Calculated properties

## RbMgAgTe2 (space group I-4m2), (100) surface, 13.4 Å film
SOGGA results
remark: doubtful: the cells may differ in a second way, such as a distortion that only some of them made, so their differences needn't come from the stated change
surface energy: 0.37 J/m²

## niobium tungsten aluminum carbide Nb₃WAl₂C₂ (space group P3m1)
DFT-PBEsol results
density of states within about 0.4 eV of the Fermi level: 0.374 states/eV per atom

## Ba-Sr-Zn compound BaSr₂Zn₄ (space group Immm)
DFT-PBEsol results
lowest optical phonon at the zone centre (negative if imaginary): 55.19 cm⁻¹

## C14 TiZn2 (space group P63/mmc)
DFT-PBEsol results
density of states within about 0.4 eV of the Fermi level: 0.714 states/eV per atom
spin polarisation near the Fermi level: -16.88 %
largest spin moment on one atom: 0.960 μB

## Al2 As5 B2 In1 (space group R3m)
PET-OMAD-S+D3(BJ) (machine-learned potential) results
elastic constant C44: 35.27 GPa
Poisson's ratio (Hill average): 0.292
Vickers hardness (empirical estimate): 5.885 GPa
longitudinal speed of sound in a polycrystal: 5.246 km/s
transverse speed of sound in a polycrystal: 2.845 km/s
elastic Debye temperature: 351.2 K

## Co-Zn-Sn compound CoZnSn, (100) surface slab, about 10 Å thick (on the ordered crystal's own axes), with Cu for the outermost Co
DFT-HSE06 results
calculated band gap: 0.00 eV

## Ba1 Ga1 O8 P2 (space group C2/m), S atom occupying a P lattice site (SP), 1 in 8
DFT-HSE06 results
remark: doubtful: it includes the strain energy of another functional's geometry
substitution energy: 0.49 eV

## wurtz-stannite MgCu₂SiSe₄, Ni atom occupying a Cu lattice site (NiCu), 1 in 8
DFT-HSE06 results
lattice constant a: 7.968 Å
lattice constant b: 6.834 Å
lattice constant c: 6.550 Å
mean distance from the doped site to its 4 nearest neighbours: 2.436 Å
change in volume per atom: -0.038 %

## copper tin oxide Cu₃SnO₄ (space group I4mm)
rev-vdW-DF2 results
calculated band gap: 0.00 eV

## Ti-Ru-Sn compound Ti₃Ru₂Sn₃ (space group P-62m), neutral Sn-on-Ru antisite defect (SnRu), 24-atom cell, from the pure elements
r2SCAN+SOC results
formation energy: 1.81 eV

## O3 S1 (space group P2₁/c), Sb atom occupying a S lattice site (SbS), 12.5% Sb
DD-RSH-CAM results
remark: doubtful
calculated widest gap near the Fermi level: 6.606 eV

## tantalum niobium antimonide Ta₂NbSb (space group P4₂/mmc), neutral Nb vacancy defect (VNb), 32-atom cell, from the pure elements
r2SCAN+rVV10+SOC results
formation energy: 2.88 eV

## vanadium hafnium titanium oxide V₄HfTiO₁₀ (space group Amm2), neutral O vacancy defect (Va_O) (next to 1 Hf and 2 V), 48-atom cell, from the pure elements
r2SCAN+D3(BJ) results
formation energy: 6.36 eV

## Na2LiPSe4 (space group I-4), (100) surface, 3.6 Å film
DFT-PBEsol results
ionization energy: 5.53 eV

## Al4 As2 Ga1 Sb3 (space group P1), neutral O interstitial (Oᵢ), 40-atom cell, from the pure elements
MACE-MPA-0+D3(BJ) (machine-learned potential) results
formation energy: -2.78 eV

## Sc-Ta-Co-Bi compound ScTaCo₂Bi₂ (space group Pmn2₁), (100)-oriented surface, 4.3 Å film
r2SCAN+rVV10 results
surface energy: 1.65 J/m²

## hexagonal La2O3 (space group P-3m1), (10-11) surface, 5.9 Å film
DFT-r2SCAN results
ionization energy: 3.12 eV

## Mg-Ga-Sn compound Mg₅GaSn (space group P4/mmm), Si atom occupying a Ga lattice site (SiGa), 1 in 8
PET-MAD-S 1.6 (machine-learned potential) results
substitution energy: 0.50 eV

## Nb-Au compound Nb₃Au₂ (space group I4/mmm), Sb atom occupying an Au lattice site (SbAu), 1 in 10
DFT-HSE06 results
density of states within about 0.4 eV of the Fermi level: 0.445 states/eV per atom

## barium calcium silver arsenide BaCaAg₂As₂ (space group P-3m1), Au atom occupying an Ag lattice site (AuAg), 1 in 8
DFT-HSE06 results
calculated widest gap near the Fermi level: 0.352 eV
calculated gap between filled and empty levels: 0.352 eV

## MnC₆N₆H₈O₂ (space group C2/m)
rVV10 results
largest spin moment on one atom: 4.293 μB

## La4 Pt1 S2 Se1 (space group P2/m), Te atom occupying a Se lattice site (TeSe), 1 in 4
DFT-r2SCAN results
lattice constant a: 7.435 Å
lattice constant b: 4.188 Å
lattice constant c: 7.500 Å
mean distance from the doped site to its 6 nearest neighbours: 3.152 Å
change in volume per atom: 1.262 %

## As1 Ir1 Te1 (space group Pmn2₁)
DFT-PBEsol results
shear modulus (Hill average): 82.78 GPa
Young's modulus (Hill average): 209.3 GPa
Poisson's ratio (Hill average): 0.264
longitudinal speed of sound in a polycrystal: 4.899 km/s
transverse speed of sound in a polycrystal: 2.774 km/s
elastic Debye temperature: 336.6 K

## Fe4NiGa2 (space group R-3m), neutral Ni-on-Fe antisite (next to 7 Fe, 4 Ga and 3 Ni), 28-atom cell
DFT-r2SCAN results
density of states within about 0.4 eV of the Fermi level: 0.554 states/eV per atom
spin polarisation near the Fermi level: -31.15 %
net spin moment of the cell: 38.76 μB
largest spin moment on one atom: 2.779 μB

## nickel vanadium oxide NiV₂O₆ (space group C2/c), (001)-oriented surface, 5.3 Å film
mBEEF results
largest spin moment on one atom: 1.673 μB

## Cl6 Cu1 In1 La1 Tl1 (space group R3)
WC results
electron effective mass: 0.77 electron masses

## Cd8 S7 Se1 (space group P3m1), neutral S vacancy defect (VS) (site 5 of 7), 48-atom cell, from the pure elements
r2SCAN-L results
remark: doubtful: it includes the strain energy of another functional's geometry
formation energy: 2.81 eV

## In8 P5 Sb3 (space group Pm), neutral P-on-Sb antisite defect (PSb) (site 2 of 3), 32-atom cell, from the pure elements
DFT (LDA) results
remark: doubtful: it includes the strain energy of another functional's geometry
formation energy: -0.18 eV

## 3R beta-CuCNS (space group R3m), Cd atom occupying a Cu lattice site (CdCu), 6.25% Cd
HISS results
calculated widest gap near the Fermi level: 1.844 eV
calculated gap between filled and empty levels: 1.439 eV
net spin moment of the cell: 1 μB
largest spin moment on one atom: 0.214 μB
observed: undoped CuCNS (beta, hexagonal (rhombohedral), R3m): band gap = 3.6 eV (powder, UV-visible absorption)

## cesium potassium nickel fluoride Cs₂KNiF₆ (space group Fm-3m), Sr atom occupying a Cs lattice site (SrCs), 1 in 8
r2SCAN+rVV10 results
remark: doubtful
density of states within about 0.4 eV of the Fermi level: 0.117 states/eV per atom
spin polarisation near the Fermi level: -44.29 %
net spin moment of the cell: 7 μB
largest spin moment on one atom: 2.017 μB

## Ge2 Mn1 O1 S6 Sr2 (space group P-42₁m)
DFT-PBEsol results
remark: not the ground state
largest spin moment on one atom: 4.092 μB

## platinum palladium germanide PtPd₂Ge₄ (space group R-3m)
PET-MAD-S 1.6 (machine-learned potential) results
bulk modulus: 111 GPa